Computed values

zinc-blende SiGe
functional: r2SCANh
calculated minimum direct band gap: 2.256 eV

w-boron nitride, neutral nitrogen antisite on the boron site, nitrogen-rich, 36 atoms/cell
functional: DFT (PBE)
formation enthalpy: 7.21 eV

sodium yttrium sulfide (No. 166), neutral interstitial copper atom, 28-atom host supercell, chemical potentials taken from the elemental phases
functional: PET-OMat-S (machine-learned potential)
formation enthalpy: 1.74 eV

L10 iron platinum(110) surface (No. 123), slab thickness = 9.5 Å
functional: DFT (PBE)
DOS within ~0.2 eV of EF: 0.828 states/eV per atom
maximum local spin moment: 3.287 μ_B

Al3Ta3C5 (No. 8)
functional: revTPSS
remark: doubtful: it includes the strain energy of another functional's geometry
ΔHf: -0.21 eV atom⁻¹

GeSiO4 (No. 113), neutral oxygen vacancy defect (next to 2 Ge and 1 Si), 24-atom host supercell, chemical potentials taken from the elemental phases
functional: DFT-LDA
remark: doubtful: it includes the strain energy of another functional's geometry
formation enthalpy: 5.33 eV

CuAl2-type chromium diantimonide(101) surface, slab thickness = 10.6 Å
functional: DFT (PBEsol)
magnetic moment per atom: 0.67 μB per atom

InSb3S6 (No. 8), neutral sulfur antisite on the antimony site (site 2 of 3), 30-atom host supercell, chemical potentials taken from the elemental phases
functional: PBE+D4
formation enthalpy: 1.44 eV

MgHgSeTe (P3m1), (11-20) surface, 6.7 Å film
functional: revTPSS
calculated minimum direct band gap: 1.729 eV

Si6ON7 (No. 1), far configuration
functional: DFT (PBE)
unit-cell parameter a: 5.695 Å
b: 7.880 Å
c-axis lattice parameter: 7.835 Å
shortest O···O pair distance d_min: 4.062 Å

MoWN2 (No. 58)
functional: PET-MAD-S 1.6 (machine-learned potential)
cell volume per atom: 10.0 Å³/atom

LiNbO3-type lithium tantalate(11-20) surface, slab thickness = 10.3 Å
functional: HSE06@PBE
VBM depth below vacuum: 8.01 eV

HfZrSe2S2, sheet
functional: PET-MAD-S 1.6+D3(BJ) (machine-learned potential)
ΔHf: -1.64 eV atom⁻¹

Sc2OSSe (No. 186)
functional: DFT (PBEsol)
remark: doubtful
mean high-frequency relative permittivity: 9.617

fluorite-type CoSi2 (Fm-3m), (111) surface, 12.3 Å film
functional: WC
DOS within ~0.2 eV of EF: 0.517 states/eV per atom

In3Al2GaSe3Te3, sheet
functional: HSE06 hybrid DFT
remark: doubtful: it includes the strain energy of another functional's geometry
ΔE_mix vs. isostructural 2D InGaSeTe and 2D InAlSeTe: -3.393 meV/atom

HfO2 (Pbca)
functional: DFT (PBE)
calculated minimum direct band gap: 4.014 eV
experiment: HfO2 (monoclinic, P21/c): smallest direct gap 5.61 eV (powder, 300 K, diffuse reflectance)

Al2Zn(001) surface (No. 71), slab thickness = 4.2 Å
functional: MACE-MPA-0 (machine-learned potential)
surface energy: 0.93 J/m2

NbWSe2Te2 (P3m1), neutral Te-on-Se antisite (next to 3 Nb), 24-atom cell
functional: PBE+D3(BJ)
mean outward NN displacement Δr around the defect: 0.108 Å
maximum atomic displacement in the host lattice: 0.116 Å

Sn8GaAlIn2P4 (No. 187)
functional: DFT-LDA
DOS within ~0.4 eV of EF: 0.431 states/eV per atom

Al4CuRu (No. 123), neutral copper vacancy defect, 24-atom host supercell, chemical potentials taken from the elemental phases
functional: PET-OMAD-S (machine-learned potential)
formation enthalpy: 1.17 eV

InAgCs2Cl4F2 (No. 139)
functional: PET-MAD-S 1.6 (machine-learned potential)
ΔHf: -1.99 eV atom⁻¹

W4Ge3Si5 (No. 8), neutral germanium vacancy defect (site 1 of 3), 36-atom host supercell
functional: r2SCAN meta-GGA
DOS within ~0.4 eV of EF: 0.272 states/eV per atom

wurtzite magnesium sulphide (No. 186)
functional: PBE0@PBE
calculated electronic band gap: 5.11 eV